First-principles data

Task: estimate the PBE+D3 result for In4NPAs2 (R3m).
Answer: calculated E_g 0.0 eV

Task: estimate the DFT (LDA) result for monoclinic ordered Sn₀.₅Si₁.₅GeC (Cm, #8) ((001)-plane biaxial strain: -1%).
Answer: calculated E_g 0.0 eV

Q: What does DFT-r2SCAN give for orthorhombic Hf₂ZrO₆ (Immm, #71)?
A: The calculated E_g is 4.1 eV.

Q: What does PBE+D3(BJ) give for monoclinic W₃S₅Se (Cm, #8) ((001)-plane biaxial strain: +1%)?
A: The calculated E_g is 0.8 eV.

Q: What does DFT-HSE06 give for wurtzite aluminium nitride ((101̄0)-plane biaxial strain: -1.6%)?
A: The calculated E_g is 5.7 eV.
In the lab, unstrained AlN (hexagonal, P63mc) shows a band gap of 6.0 eV.

Q: What does rev-vdW-DF2 give for tetragonal ordered Ge₀.₇₅Si₀.₂₅ (P4̄m2, #115) (-1% [001] uniaxial strain) (remark: doubtful: the gap is so narrow that the bands may be crossed or inverted)?
A: The calculated E_g is 0.1 eV.

Q: What does DFT-PBEsol give for Cd2HgZn3S6 (P3m1)?
A: The calculated E_g is 0.8 eV.

Task: estimate the PBE0@PBE result for willemite-II trisilicon tetranitride (+2% [001] uniaxial strain, lateral dimensions fixed).
Answer: calculated E_g 6.1 eV
Measurements on unstrained Si3N4 (amorphous) find a band gap of 5.0 eV (stoichiometric).

Task: estimate the DFT-PBEsol result for trigonal ordered Ga₀.₅Al₀.₅BN₂ (P3m1, #156) ((0001)-plane biaxial strain: +1.5%).
Answer: calculated E_g 3.1 eV

Q: What does DFT-r2SCAN give for Ta₃AlC₂ MAX phase (+3.6% biaxial strain in (0001), no Poisson relaxation)?
A: The calculated E_g is 0.0 eV.

Task: estimate the HSE06@PBE result for cristobalite-type germanium oxide (P4₁2₁2, #92) ((110)-plane biaxial strain: -1.6%).
Answer: calculated E_g 5.3 eV
In experiments on unstrained GeO2 (rutile, P42/mnm), the band gap is 4.68 eV (10 K, optical absorption).

Q: What does DFT-HSE06 give for cubic barium titanium oxide (Pm3̄m, #221) (+2% [001] uniaxial strain, lateral dimensions fixed)?
A: The calculated E_g is 3.1 eV.
Experiment gives unstrained BaTiO3 (Pm-3m) a band gap of 3.41 eV (thermal gap from high-temperature equilibrium conductivity (above 600 C), conductivity minimum vs PO2).